Mg<sub>2</sub>NiPdO<sub>6</sub> [R3] by LDA (remark: doubtful: it includes the strain energy of another functional's geometry) → E<sub>f</sub> -1.8 eV per atom
titanium ditelluride [P6<sub>3</sub>/mmc] by RPA@r²SCAN → E<sub>f</sub> -0.7 eV per atom; vs experimental value: TiTe2 (P-3m1): formation enthalpy -50.9 kcal/mol
CeZnCd [P-62m] by PBEsol → E<sub>f</sub> -0.2 eV per atom
Ga<sub>2</sub>Al<sub>5</sub>Sb<sub>7</sub> [R3m] by r²SCAN+rVV10 (remark: doubtful: it includes the strain energy of another functional's geometry) → E<sub>f</sub> -0.2 eV per atom
Pb<sub>2</sub>H<sub>3</sub>Cl [P-3m1] by RPA@r²SCAN → E<sub>f</sub> 0.1 eV per atom
LaMn<sub>2</sub>Sn<sub>2</sub> [I4/mmm] by PET-OMat-S (machine-learned potential) → E<sub>f</sub> -0.2 eV per atom
CoPdAs [F-43m] by LDA → E<sub>f</sub> -0.2 eV per atom
Mo4HfSiN2 [P-6m2] by HSE06 → E<sub>f</sub> 0.0 eV per atom
HfTi5C4 [P3m1] by r²SCAN+D3(BJ)-ATM → E<sub>f</sub> -0.8 eV per atom
BaAlTe2F [P4/mmm] by r2SCAN → E<sub>f</sub> -1.7 eV per atom
Ag<sub>2</sub>PbTe<sub>3</sub> [Cmc2<sub>1</sub>] by SevenNet-0 (machine-learned potential) → E<sub>f</sub> -0.1 eV per atom
InMn<sub>4</sub>NiSe<sub>8</sub> [F-43m] by optB88-vdW (remark: doubtful: it includes the strain energy of another functional's geometry) → E<sub>f</sub> -0.4 eV per atom
RbCuF<sub>6</sub> [R-3] by r2SCAN → E<sub>f</sub> -1.6 eV per atom
Cu2SnP2 [I-42d] by PBEsol → E<sub>f</sub> 0.0 eV per atom
LaLuCu<sub>2</sub>Ni<sub>2</sub> [P-3m1] by revTPSS (remark: doubtful: it includes the strain energy of another functional's geometry) → E<sub>f</sub> -0.3 eV per atom
In4SnC2Te [P-6m2] by TM → E<sub>f</sub> 0.5 eV per atom
Ga2Al2AsSb3 [Fmm2], Amm2 order by PBEsol → E<sub>f</sub> -0.2 eV per atom
YOs<sub>2</sub>GeP [I4mm] by MACE-MPA-0 (machine-learned potential) → E<sub>f</sub> -0.6 eV per atom
Zr<sub>2</sub>Nb<sub>4</sub>FeAs<sub>2</sub> [Amm2] by SevenNet-0 (machine-learned potential) → E<sub>f</sub> -0.4 eV per atom
Hf3Au5 [P4/mmm] by PBEsol → E<sub>f</sub> -0.6 eV per atom
KNi<sub>4</sub>O<sub>5</sub>F [Cmmm] by PBE+U → E<sub>f</sub> -1.0 eV per atom
HfTiCu [P4/nmm] by PBEsol → E<sub>f</sub> -0.1 eV per atom
Mg<sub>2</sub>Cd<sub>2</sub>ZnTe<sub>5</sub> [Imm2] by WC (remark: doubtful: it includes the strain energy of another functional's geometry) → E<sub>f</sub> -0.5 eV per atom
CaPdCl<sub>6</sub> [R-3m] by rev-vdW-DF2 → E<sub>f</sub> -1.3 eV per atom
MnCo2Al4 [R-3m] by PET-OMat-S (machine-learned potential) → E<sub>f</sub> -0.4 eV per atom
MoNi<sub>3</sub> [P6<sub>3</sub>/mmc] by PBEsol → E<sub>f</sub> -0.1 eV per atom
HfNi<sub>2</sub>As<sub>2</sub> [I4/mmm] by RPA@r²SCAN → E<sub>f</sub> -0.4 eV per atom
BaMgAg<sub>2</sub>As<sub>2</sub>O<sub>8</sub> [P-3] by r2SCAN → E<sub>f</sub> -1.8 eV per atom
Pb4SnS5 [R-3m] by PET-MAD-S 1.6 (machine-learned potential) → E<sub>f</sub> -0.6 eV per atom
CsTlLi<sub>2</sub>Br<sub>4</sub> [I-42m] by SOGGA → E<sub>f</sub> -1.4 eV per atom
AuAlSTe [I2<sub>1</sub>2<sub>1</sub>2<sub>1</sub>] by r2SCAN (remark: doubtful: it includes the strain energy of another functional's geometry) → E<sub>f</sub> -0.5 eV per atom
HfPd [P4/nmm] by PET-MAD-S 1.6 (machine-learned potential) → E<sub>f</sub> -0.6 eV per atom; vs experimental value: HfPd (Cmcm): formation enthalpy -134.8 kJ/mol (high-temperature mixing calorimetry at 1400 K)